Computed values

* InB3N4(11-20) slab [P3m1], 5.5 Å thin film: r2SCAN+SOC (remark: doubtful: the cells may differ in a second way, such as a distortion that only some of them made, so their differences needn't come from the stated change) electron affinity χ 3.95 eV
* RuPb2 [I4/mcm]: BLYP DOS within ~0.4 eV of E_F 1.137 states/eV per atom
* Ba2Rh2Zn(11-20) slab [R-3m], 4.4 Å thin film: GAM (remark: doubtful) workfunction 2.68 eV
* ZrGe (zirconium monogermanide) [Cmcm]: r2SCAN lattice constant a 3.829 Å, b lattice parameter 10.14 Å, c-axis lattice parameter 3.868 Å
* La2Hf3O9 [I23], In_Hf center, substitution level 1/6: LDA total spin moment per cell 0.999 Bohr magnetons, largest atomic spin magnetic moment 0.384 Bohr magnetons
* ScMnFe2C [P4/mmm]: SCAN+rVV10 magnetic moment per atom 0.83 μB/atom
* AgAlS2 (silver aluminum sulfide) [P3m1], Nb_Ag center, substitution level 1/9: DD-r2SCANH calculated largest energy gap near the Fermi level 0.742 eV, calculated ε(lowest unoccupied) − ε(highest occupied) 0.000 eV, total spin moment per cell 4 Bohr magnetons, largest atomic spin magnetic moment 1.985 Bohr magnetons [measured: undoped AgAlS2 (I-42d): band gap 3.13 eV (single crystal, room-temperature gap)]
* NaGaGeO4 [I-4]: PBEsol+D3(BJ) calculated largest energy gap near the Fermi level 3.396 eV, calculated ε(lowest unoccupied) − ε(highest occupied) 3.396 eV
* Mg2Rh5ZnB2 [P4/mbm], Ag_Mg center, substitution level 1/8: r2SCAN DOS within ~0.4 eV of E_F 0.333 states/eV per atom
* CaAuInGa [C2/m], (110) surface, 8.2 Å film: HSEsol+SOC (remark: doubtful) DOS within ~0.2 eV of E_F 0.354 states/eV per atom
* WTi2VC4 [R3m], (11-20) surface, 7.5 Å film: r2SCAN+SOC workfunction 4.04 eV
* SrMnRhGe2 [I-4m2]: OFR2 magnetic moment per atom 0.50 μB/atom
* Co2PdNi6(001) slab [C2/m], 7.1 Å thin film: r2SCAN+SOC (remark: doubtful: it includes the strain energy of another functional's geometry) specific surface energy 2.68 J/m²
* ordered Ga0.2Al0.8P0.2As0.8(010) slab [Cm], 4.0 Å thin film: r2SCAN electron affinity χ 3.58 eV
* ZrIrSi(100) slab [Pnma], 13.0 Å thin film: r2SCAN DOS within ~0.2 eV of E_F 0.607 states/eV per atom
* BeCdHgTe3 [Cm], (010) surface, 10.9 Å film: PBEsol VBM depth below vacuum 5.11 eV
* CsCdTlCl6(11-20) slab [P312], 6.8 Å thin film: HSE06 calculated min. direct gap 3.587 eV
* ScHfPt4Al2 [P-6m2], Zr_Hf center, substitution level 1/4: PBEsol DOS within ~0.4 eV of E_F 0.492 states/eV per atom
* GaSc2N3 [Imm2]: SOGGA11 harmonic mean of the directional hole effective masses 2.840 m_e
* ZrZnInAl [Pmmm], Co_Zn center, substitution level 1/8: PBEsol energy of substitution 0.53 eV
* MgMnZn6(010) slab [Amm2], 4.1 Å thin film: HSE06 (remark: doubtful: it includes the strain energy of another functional's geometry) specific surface energy 1.05 J/m²
* Ba2Cu2Cr2Te5S [Pm]: SevenNet-0 (machine-learned potential) formation energy -0.78 eV atom⁻¹
* ZrIrSn [Pnma]: PBEsol cell volume per atom 19.2 A^3/atom [measured: ZrIrSn (P-62m): volume 18.88 Å³/atom (diffraction)]
* ordered Sn0.2Ge0.8 [I4_1/a], In_Sn center, substitution level 1/6: LDA+SOC (remark: doubtful: it includes the strain energy of another functional's geometry) energy of substitution 0.30 eV
* ordered ZnS0.4Se0.2Te0.4(100) slab [I-4m2], 6.1 Å thin film: r2SCAN+rVV10 electron affinity χ 3.59 eV
* TlAlSe2 [I4/mcm]: PBEsol+D3 calculated energy band gap 0.35 eV
* Cr3Se4 [P-1], Se_Cr⁰ center (site 2 of 2), 28-atom supercell, Cr-rich conditions: PET-OMat-S (machine-learned potential) (remark: doubtful) formation enthalpy 3.16 eV
* ordered Cd0.2Hg0.8Se0.4Te0.6 [F222], Bi_Te center (next to 4 Hg), substitution level 1/9: r2SCAN energy of substitution 1.38 eV
* Nb4Mo3Ru7 [P2/m], Ta_Mo center (8-fold site), substitution level 1/6: PBEsol DOS within ~0.4 eV of E_F 0.696 states/eV per atom
* ordered In0.5Ga0.25Al0.25P [Pm], Ge_P center (site 3 of 8), substitution level 1/16: PBEsol (remark: doubtful) total spin moment per cell 0.341 Bohr magnetons, largest atomic spin magnetic moment 0.068 Bohr magnetons
* Ca2Co4Ga5Ge [P1], long dopant–dopant distance: PET-MAD-S 1.6 (machine-learned potential) defect pairing energy (negative when pairing is favourable) -0.186 eV
* HfZrAg(110) slab [I4mm], 4.5 Å thin film: PBEsol workfunction 3.89 eV